Computed values

Crystal & Space group & System & Theory & Remark & Calculated band gap [eV] & experimental value \\
\hline
Co2PtAl4 & Imm2 & - & HSE03 & - & 0.00 & - \\
BaTa3O8 & P21/m & - & HSE06 & doubtful: a missing or small moment may come from starting with too little spin, or none & 0.00 & - \\
Y$_{2}$Co$_{5}$As$_{2}$ & P4/mmm & on the lattice of Y2Co5P2 & PBEsol & - & 0.00 & - \\
C$_{7}$H$_{13}$ClN$_{2}$O$_{5}$ & P2$_{1}$/c & +1.2% shear strain between [001] and [010] & HSE06+D3(BJ) & doubtful: the cell isn't fully relaxed & 6.36 & - \\
1T-PtS$_{2}$ & P$\bar{3}$m1 & - & HSE06+D3 & - & 1.33 & band gap = 0.7 eV (powder, quoted from Hulliger) \\
NOClF$_{4}$ & I4cm & at 2 GPa & HSE06+D3 & - & 3.82 & - \\
Ru$_{2}$MoNiAl$_{4}$ & P4mm & - & HSEsol & - & 0.00 & - \\
Ga$_{7}$AsSb$_{6}$ & I$\bar{4}$m2 & - & TASK & - & 0.69 & - \\
RuFe$_{3}$Cd$_{4}$ & P4/mmm & - & PBEsol+DMFT & - & 0.00 & - \\
GeHfO3 & Pm-3m & - & HSE06 & - & 2.59 & - \\
ordered Ba$_{0.75}$Sr$_{0.25}$PdTe & C2 & +1.5% biaxial strain in the (010) plane, other dimensions held & revM11 & - & 4.91 & - \\
V2Sn & Cmcm & - & PBEsol & - & 0.00 & - \\
HfPtS3Te & P3m1 & on the lattice of TiPtS3Te & HSEsol & - & 0.42 & - \\
Pd2Se3 & Cmcm & - & HSE06 & - & 0.97 & - \\
HgZn4Te5 & R3m & +2% uniaxial strain along [0001], other dimensions held & SCAN & - & 0.41 & - \\
tetragonal ZrO$_{2}$ & - & - & HSE06@PBE & - & 6.09 & band gap = 5.8 eV (tetragonal) \\
YGe$_{2}$ & P6/mmm & on the lattice of YSi2 & HSE06 & - & 0.00 & unstrained YGe2 (phase not stated): band gap = 0 eV (a metal, no gap) \\
Cr3Si-type Mo$_{3}$Si & - & -4.5% uniaxial strain along [001] & r2SCAN & - & 0.00 & unstrained Mo3Si (Pm-3n): band gap = 0 eV (a metal, no gap) \\
La$_{4}$VP$_{2}$Se & P2/m & - & AM05 & not the ground state & 0.00 & - \\
Pd$_{6}$SbTe$_{2}$ & I4mm & at 10 GPa & HISS & - & 0.00 & - \\
C4H5N3O5 & P-1 & at 3 GPa & HSE06+D3(BJ) & - & 3.43 & - \\
Se2S & P21 & -1.2% biaxial strain in the (001) plane & r2SCAN+D3(BJ) & doubtful: it relaxed to a cell whose proportions differ from the given one's by over 8% & 1.59 & - \\
Cr$_{2}$TiW$_{2}$N$_{5}$ & P3m1 & - & HSE06 & - & 0.00 & - \\
Co$_{6}$NiTa$_{2}$Ti$_{2}$ & P3m1 & - & r2SCAN+rVV10 & - & 0.00 & - \\
GeS$_{2}$ & P4$_{2}$/nmc & +1% uniaxial strain along [001] & LDA & - & 0.96 & unstrained GeS2 (phase not stated): band gap = 3.4 eV \\
SrNbNO$_{2}$ & Ima2 & at 10 GPa & PBEsol & - & 1.01 & SrNbNO2 (perovskite) at ambient pressure: optical gap = 1.8 eV \\
ordered Cs$_{0.5}$K$_{0.5}$ZnP & P$\bar{3}$m1 & - & HSE06 & - & 1.39 & - \\
ordered CuSr$_{0.5}$Ca$_{0.5}$MgSiN$_{3}$ & C2 & - & HSE06 & - & 2.92 & - \\
W2S3Se & R3m & -1.2% biaxial strain in the (0001) plane & DD-r2SCANH+SOC & - & 1.28 & - \\
C$_{13}$H$_{11}$Br$_{2}$N$_{2}$Sb & Cm & at 2 GPa & HSE06 & - & 2.86 & - \\
ordered TiSe$_{0.5}$S$_{0.5}$ & P$\bar{3}$m1 & - & PBEsol & - & 0.00 & - \\
Au$_{3}$Cu & Pmmn & -0.8% biaxial strain in the (001) plane & r2SCAN & - & 0.00 & unstrained Au3Cu (ordered L1_2, Pm-3m): band gap = 0 eV (metallic, no gap) \\